Calculated properties

According to PBEsol, AlZnCo₂Rh₂Ti₂ [No. 115] has a frequency of the lowest Γ-point optical mode (negative values denote imaginary frequencies) of 130.5 cm⁻¹.

According to MACE-MPA-0 (machine-learned potential), Ni₃CoFe₂Re₄ [No. 99] has a frequency of the lowest Γ-point optical mode (negative values denote imaginary frequencies) of 67.07 cm⁻¹.

According to Stillinger-Weber (force field), ZnCd₇S₆Se₂ [No. 156] has a frequency of the lowest Γ-point optical mode (negative values denote imaginary frequencies) of 32.36 cm⁻¹.

At the PET-OMat-S (machine-learned potential) level, NbMo5W3 [Imm2] shows a frequency of the lowest Γ-point optical mode (negative values denote imaginary frequencies) of 112.4 cm⁻¹.

According to MACE-MPA-0 (machine-learned potential), WCd₃N₄ [No. 121] has a frequency of the lowest Γ-point optical mode (negative values denote imaginary frequencies) of 83.66 cm⁻¹.

At the vdW-DF level, SnF₄ [No. 15] (under an applied pressure of 4 GPa) shows a frequency of the lowest Γ-point optical mode (negative values denote imaginary frequencies) of 106.0 cm⁻¹.

According to PET-OMat-S (machine-learned potential), La₄AsS₃ [No. 166] has a frequency of the lowest Γ-point optical mode (negative values denote imaginary frequencies) of 66.15 cm⁻¹.

According to MACE-MPA-0 (machine-learned potential), Gd₃Si₇ [No. 65] has a frequency of the lowest Γ-point optical mode (negative values denote imaginary frequencies) of -168.5 cm⁻¹.

At the PBEsol level, MgCuP [P4/nmm] shows a frequency of the lowest Γ-point optical mode (negative values denote imaginary frequencies) of 124.8 cm⁻¹.

At the SevenNet-0 (machine-learned potential) level, Co₆ZrP₄ [No. 187] shows a frequency of the lowest Γ-point optical mode (negative values denote imaginary frequencies) of 94.98 cm⁻¹.

According to PET-OMat-S (machine-learned potential), FeSi₅ [No. 140] has a frequency of the lowest Γ-point optical mode (negative values denote imaginary frequencies) of 111.8 cm⁻¹.

According to EAM (force field), CuCo₂Ta₃ [No. 123] (remark: doubtful: it relaxed to a cell whose proportions differ from the given one's by over 8%) has a frequency of the lowest Γ-point optical mode (negative values denote imaginary frequencies) of 84.34 cm⁻¹.

At the SevenNet-0 (machine-learned potential) level, Zn₂CdMg₂Se₅ [No. 119] shows a frequency of the lowest Γ-point optical mode (negative values denote imaginary frequencies) of 34.38 cm⁻¹.

As measured, PtCs2F6 (P-3m1) has a refractive index of 1.542 (powder, at 589 nm, along c, grain immersion in white light). At the PBEsol level, PtCs₂F₆ [No. 225] shows a frequency of the lowest Γ-point optical mode (negative values denote imaginary frequencies) of 58.87 cm⁻¹, a mean high-frequency relative permittivity of 2.344, a zero-frequency electronic refractive index (directional average) of 1.531 and a birefringence Δn (n_e − n_o) of 0.000.

According to PBEsol, Cu₅Ni₄ [No. 139] has a frequency of the lowest Γ-point optical mode (negative values denote imaginary frequencies) of 164.9 cm⁻¹.

According to PET-OMAD-S (machine-learned potential), SrYAuSe3 [Cmcm] has a frequency of the lowest Γ-point optical mode (negative values denote imaginary frequencies) of 26.72 cm⁻¹.